{"compound": "FeCo2Pt", "space_group": "P4mm, No. 99", "method": "PBEsol+DMFT", "calculated band gap [eV]": 0.0}
{"compound": "Ti6RuFe", "space_group": "I4/mmm", "system": "(100) surface, 10.6 Å film", "method": "N12", "calculated band gap [eV]": 0.0}
{"compound": "Co8In", "space_group": "I4/mmm", "system": "(001) surface, 7.1 Å film", "method": "r2SCAN", "calculated band gap [eV]": 0.0}
{"compound": "(100)-oriented CsLi2Sb surface", "space_group": "Pmmn, No. 59", "system": "19.1 Å thick", "method": "HSE06", "calculated band gap [eV]": 1.5}
{"compound": "Sr6S5Se", "space_group": "C2/m, No. 12", "method": "HSE06", "calculated band gap [eV]": 3.4}
{"compound": "Nb2CSTe", "space_group": "P3m1", "system": "sheet, 2 layers", "method": "r2SCAN+D3(BJ)", "calculated band gap [eV]": 0.0}
{"compound": "(10-10)-oriented RhIn2 surface", "space_group": "P-62m, No. 189", "system": "6.4 Å thick", "method": "HISS", "calculated band gap [eV]": 0.0}
{"compound": "(11-20)-oriented BaLa2Co surface", "space_group": "P-3m1, No. 164", "system": "4.1 Å thick", "method": "HSE06", "calculated band gap [eV]": 0.0}
{"compound": "NaCeSe2", "space_group": "R-3m, No. 166", "method": "r2SCAN", "calculated band gap [eV]": 0.9}
{"compound": "(111)-oriented L12 Pt3In surface", "space_group": "Pm-3m, No. 221", "system": "11.5 Å thick", "method": "HSE06", "calculated band gap [eV]": 0.0, "measured": "bulk Pt3In (Cu3Au type, Pm-3m): band gap 0 eV (a metal, no gap)"}
{"compound": "Sr2Ca2Bi2S", "space_group": "I4/mmm", "system": "(100) surface, 7.8 Å film", "method": "HSE12", "calculated band gap [eV]": 0.0}
{"compound": "Ga4AlBN4Sb2", "space_group": "Cm, No. 8", "method": "r2SCAN+SOC", "calculated band gap [eV]": 0.0}
{"compound": "(100)-oriented Ga2BN3 surface", "space_group": "Imm2, No. 44", "system": "8.8 Å thick", "method": "HSE12s", "calculated band gap [eV]": 3.3}
{"compound": "SnGe3", "space_group": "Pmm2", "system": "(110) surface, 3.5 Å film, hydrogen-capped", "method": "PBEsol", "calculated band gap [eV]": 2.6}
{"compound": "CaPd4Sn2", "space_group": "I4/mcm, No. 140", "method": "LDA", "calculated band gap [eV]": 0.0}
{"compound": "CaF2", "space_group": "P42/mnm", "method": "PBE0", "calculated band gap [eV]": 9.7, "measured": "CaF2 (Fm-3m): band gap 11.92 eV"}
{"compound": "(10-10)-oriented Sc3Ru3Ge2Si surface", "space_group": "P-62m, No. 189", "system": "17.9 Å thick", "method": "HSE06", "calculated band gap [eV]": 0.0}
{"compound": "Bi3AsSe3O4", "space_group": "Amm2", "method": "evGW0@r2SCAN", "calculated band gap [eV]": 1.2}
{"compound": "Ba3Ag5", "system": "thin film exposing the (110) face, approximately 9 Å thick, with Ca on the outermost Ba sites", "method": "r2SCAN", "calculated band gap [eV]": 0.0}
{"compound": "InTaO4 (indium tantalate)", "space_group": "C2/m, No. 12", "system": "(001)-oriented surface, 19.9 Å thick", "method": "r2SCAN+D3(BJ)", "calculated band gap [eV]": 3.0}
{"compound": "(100)-oriented YInV2O8 surface", "space_group": "I-4m2, No. 119", "system": "7.0 Å thick", "method": "HISS", "calculated band gap [eV]": 5.0}
{"compound": "(110)-oriented PtZnIn surface", "space_group": "F-43m, No. 216", "system": "8.7 Å thick", "method": "HSE06", "calculated band gap [eV]": 0.0}
{"compound": "LiGaS2", "space_group": "I-42d", "method": "r2SCAN", "calculated band gap [eV]": 3.6, "measured": "LiGaS2 (orthorhombic Pna21): band gap 4.15 eV (single crystal, optical absorption)"}
{"compound": "RbMgAs", "space_group": "P4/nmm, No. 129", "method": "CAM-B3LYP", "calculated band gap [eV]": 4.2}